K$_{2}$LiGaAs$_{2}$ [Cmce], Zn atom occupying a Ga lattice site (Zn$_{\mathrm{Ga}}$), 1 out of 4 | HSE | calculated largest gap near E$_{F}$ 1.404 eV | calculated electronic gap between occupied and empty levels 0.000 eV
Zr$_{5}$Rh$_{4}$Cu [P4/mmm] | PET-OMAD-S (machine-learned potential) | volume per atom 17.1 Å^3/atom
In2Al6AsSb7 [P3m1], Ge substituting for In (next to 3 As and 1 Sb), 1 in 6 | PET-OMat-S+D3(BJ) (machine-learned potential) | ΔE$_{sub}$ 0.90 eV
Ca$_{3}$Mg$_{7}$Ag$_{4}$ [C2/m] | r2SCAN+SOC | mean density of states in a window of roughly ±0.4 eV centred on E$_{F}$ 0.498 states/eV per atom
Bi$_{2}$O$_{2}$Se [I4/mmm], In atom occupying a Bi lattice site (In$_{\mathrm{Bi}}$), 1 out of 10 | PBE0 | calculated largest gap near E$_{F}$ 2.027 eV | calculated electronic gap between occupied and empty levels 2.027 eV
TiGeTe$_{4}$, sheet | DFT-LDA | CBM depth below vacuum 4.43 eV
LaYIrGa [Amm2], (010) facet, thickness t = 10.4 Å | BLYP | electron work function 2.03 eV
Sr$_{2}$Cu$_{2}$ZnO$_{2}$S$_{2}$ [I4/mmm], Cl atom occupying a S lattice site (Cl$_{\mathrm{S}}$), doped with 25% chlorine | r²SCAN | calculated largest gap near E$_{F}$ 0.484 eV | calculated electronic gap between occupied and empty levels 0.000 eV; vs observed: undoped Sr2Cu2ZnO2S2 (I4/mmm): band gap = 2.7 eV
LaMoO$_{4}$ [I4$_{1}$/amd] | PBEsol+DMFT | largest paramagnetic-state d-shell local moment at long times 0.824 μ_B | maximum instantaneous local moment of a d shell 1.631 μ_B | quasiparticle mass renormalization 3.558
TaMoSiC$_{3}$ [P3m1], N atom occupying a C lattice site (N$_{\mathrm{C}}$) (next to 3 Mo and 1 Ta), 1 out of 12 | TM (remark: doubtful: the average over energy may be far from the value at the Fermi level itself, and can even change the other way) | mean density of states in a window of roughly ±0.4 eV centred on E$_{F}$ 0.419 states/eV per atom
ZrTe$_{3}$ [P2$_{1}$/m], I atom occupying a Te lattice site (I$_{\mathrm{Te}}$) (site 1 of 3), 1 out of 24 | r2SCAN+D3(BJ) | mean density of states in a window of roughly ±0.4 eV centred on E$_{F}$ 0.263 states/eV per atom
Ru$_{2}$Co$_{3}$NiAl$_{6}$ [Pmmm], neutral Al vacancy (V$_{\mathrm{Al}}$) (next to 6 Al, 4 Co, 2 Ni and 2 Ru), calculated in a cell of 24 atoms | GGA-PBEsol | mean density of states in a window of roughly ±0.4 eV centred on E$_{F}$ 0.643 states/eV per atom
Sr$_{2}$CuCrO$_{3}$S [P4/nmm] | r2SCAN+rVV10 | calculated largest gap near E$_{F}$ 1.226 eV | calculated electronic gap between occupied and empty levels 1.226 eV
TiAl$_{2}$ [Pmmn] | GGA-PBEsol | mean density of states in a window of roughly ±0.2 eV centred on E$_{F}$ 0.716 states/eV per atom
La3Au2Si4 [C2/m], (010) surface, 8.5 Å film | HSE | mean density of states in a window of roughly ±0.2 eV centred on E$_{F}$ 0.238 states/eV per atom
Sr$_{2}$Rh$_{4}$Sn$_{3}$Bi [P$\bar{4}$m2], neutral Sn-on-Rh antisite (Sn$_{\mathrm{Rh}}$) (site 2 of 3), calculated in a cell of 30 atoms | HSEsol | mean density of states in a window of roughly ±0.4 eV centred on E$_{F}$ 0.441 states/eV per atom